Calculated properties

Ga₂AlPAs₂ [C2], +0.75% biaxial strain in the (001) plane
functional: PBE+D3(BJ)
calculated smallest direct gap: 1.254 eV

ordered Mg₀.₅Zn₀.₅O [P4/mmm], -3% uniaxial strain along [100]
functional: LDA
calculated smallest direct gap: 2.830 eV
expt.: Mg0.5Zn0.5O (alloy, P63mc): band gap = 4.5 eV (film)

rock-salt magnesium selenide [Fm-3m], -1.2% biaxial strain in the (111) plane
functional: GW (G0W0@PBE)
calculated smallest direct gap: 3.978 eV
expt.: unstrained MgSe (zincblende, F-43m): band gap = 4.0 eV

TiSi₂O₆ [C2], +0.8% uniaxial strain along [010]
functional: PBEsol
calculated smallest direct gap: 4.322 eV

YTaO4 [P-4m2]
functional: PBEsol
calculated smallest direct gap: 2.790 eV
expt.: YTaO4 (C2/c): band gap = 5.0 eV (transmittance)

NaCl-type silver iodide
functional: GW (G0W0@PBE)
calculated smallest direct gap: 3.289 eV
expt.: AgI (P63mc): band gap = 2.8 eV

ordered In₀.₄Ga₀.₂Al₀.₄P [Cm], -1% biaxial strain in the (010) plane
functional: WC
calculated smallest direct gap: 1.742 eV

ordered AgCl₀.₈Br₀.₂ [I4/mmm]
functional: PBEsol0
calculated smallest direct gap: 4.444 eV

K₃TeF [Pm-3m], +2.4% biaxial strain in the (001) plane
functional: PBEsol
calculated smallest direct gap: 2.207 eV

GaAl₂Bi₃ [Imm2], on the lattice of GaAl2Sb3
functional: r2SCAN
remark: doubtful: the gap is so narrow that the bands may be crossed or inverted
calculated smallest direct gap: 0.126 eV

zinc-blende beryllium sulfide
functional: HSE06@PBE
calculated smallest direct gap: 6.824 eV

Ga₂AlAs₂Sb [Imm2], +2.25% uniaxial strain along [100]
functional: PBE0@PBE
calculated smallest direct gap: 1.602 eV

SnGe₂O₆ [C222], on the lattice of SnSi2O6
functional: HSE06@PBE
calculated smallest direct gap: 4.814 eV

ordered PbZr₀.₅Ti₀.₅O₃ [I4mm]
functional: HSE06
calculated smallest direct gap: 4.333 eV

NaLiSe [F-43m], -2.25% biaxial strain in the (001) plane
functional: LDA
calculated smallest direct gap: 2.635 eV

Li₂HfMoO₆ [R3], -0.8% biaxial strain in the (0001) plane
functional: revPBE
calculated smallest direct gap: 3.031 eV